Computed values

HSE06@PBE run on zirconium germanate (ZrGeO₄) (Cmmm), (010) surface plane, 6.8 Å film finished: calculated minimum direct band gap = 3.568 eV
optB88-vdW run on WMoS₂Se₂ (Cm), 2D sheet, 2 layers finished: calculated minimum direct band gap = 1.567 eV; vs expt.: WMoS2Se2 (alloy, P63/mmc): optical gap 1.74 eV (nanostructure, UV-Vis absorbance)
rSCAN run on LiAgF₂ (Pmn2₁), (100) surface plane, 7.8 Å film finished: calculated minimum direct band gap = 2.099 eV
PBE0@PBE run on MgZnCl₄ (C2/m), 2D sheet, 1 layer finished: calculated minimum direct band gap = 6.966 eV
PBE run on MgCdZnO₃ (P3m1) finished: calculated minimum direct band gap = 0.542 eV
r2SCAN+D4 run on CaIn₂P₂ (P6₃/mmc), (112̄0) surface plane, 8.0 Å film finished: calculated minimum direct band gap = 0.718 eV
r2SCAN+D3(BJ) run on MoSSe (P3m1) finished: calculated minimum direct band gap = 1.042 eV
HSE06@PBE run on zinc silicon nitride (ZnSiN₂) (R3m), (112̄0) surface plane, 4.6 Å film finished: calculated minimum direct band gap = 2.628 eV